Simulation summary

We ran r2SCAN+rVV10 on Cd3SnSF6 in No. 160 and found that its volume is 15.0 Å³ per atom.

When Ga2Si2O7 in C2/m is calculated with HSE06, the net moment is 0.00 μB per atom.

When an ordered Sr0.25Ca0.75O(021) slab in No. 65 is calculated with r2SCAN, the ionization potential is 4.02 eV.

We ran HSE06 on CuAlTeS in No. 24 and found that its computed band gap is 1.85 eV.

When La3BiO3 in No. 58 is calculated with r2SCAN, the net moment is 0.00 μB per atom.

When Na3GaSiO5 in No. 33 is calculated with r2SCAN, the energy of formation is -2.33 eV per atom.

When Cs2SiSb2 in No. 72 is calculated with r2SCAN+rVV10, the volume is 42.2 Å³ per atom.

We ran HSE06 on Ba3Zr2TiO9 in P-3m1 and found that its volume is 14.0 Å³ per atom.

We ran r2SCAN on the (201) surface of Hf2WSi2 in P4/mbm and found that its work function is 4.42 eV.

When ordered Cd0.5Zn0.5O in No. 33 is calculated with DD-RSH-CAM with spin-orbit coupling, the computed excess of the least direct gap over the band gap by DD-RSH-CAM is 0.00 eV.

We ran r2SCAN's bands with HSE06's correction to the gap (with spin-orbit coupling) on Bi2OS2 in No. 129 (temperature: 300, carriers: electrons, doping: 19) and found that its computed band gap with spin-orbit coupling is 0.68 eV. Experiment gives Bi2OS2 (P4/nmm) an optical gap of 0.99 eV (from a Tauc plot that assumes a direct transition, at an unstated temperature, by diffuse reflectance, on a powder).

We ran HSE06 on foordite (tin niobate) and found that its computed least direct gap is 2.63 eV.

We ran HSE06+D3 on Pb2Sb3O9F in No. 148 and found that its computed least direct gap is 4.20 eV, its computed band gap with spin-orbit coupling is 3.67 eV, its density is 6.76 g/cm³ and its energy above competing phases is 50 meV/atom.

We ran r2SCAN on NaYOs3Si3 in No. 129 and found that its bulk modulus is 109 GPa.

We ran r2SCAN+U on Ba3Bi4O9 in R3 and found that its volume is 19.3 Å³ per atom.

We ran PBEsol on Be2Ga2Al4O11 in No. 15 and found that its density is 4.32 g/cm³ and its energy above competing phases is 86 meV/atom.

We ran PBEsol on Pr2TbTaN4 in No. 15 (remark: 4f levels left out) and found that its computed band gap is 0.00 eV.

When Ni6GeB2 in No. 71 is calculated with r2SCAN, the volume is 9.7 Å³ per atom.

When Cs2Na10Pt13Cu10 in No. 12 is calculated with r2SCAN, the volume is 19.0 Å³ per atom.

We ran r2SCAN+rVV10 on RbTh2Sb3 in P-3m1 and found that its density is 6.80 g/cm³, its energy above competing phases is 45 meV/atom and its cohesive energy is 4.59 eV/atom.

We ran r2SCAN on IrAsSe in No. 198 and found that its net moment is 0.00 μB per atom.

When Na3In2(PO4)3 in No. 15 is calculated with r2SCAN, the shear modulus is 46 GPa and the Young's modulus is 118 GPa.

We ran r2SCAN+rVV10 on a hexagonal zinc telluride(11-20) slab in No. 186 and found that its ionization potential is 5.43 eV. Experiment gives ZnTe (phase not stated) an ionisation energy of 5.76 eV (photothreshold).

When Ta5Ni21Pt5Te10 in No. 79 is calculated with r2SCAN, the density is 10.36 g/cm³, the energy above competing phases is 14 meV/atom, the cohesive energy is 4.95 eV/atom and the states at Fermi level is 0.47 per eV per atom.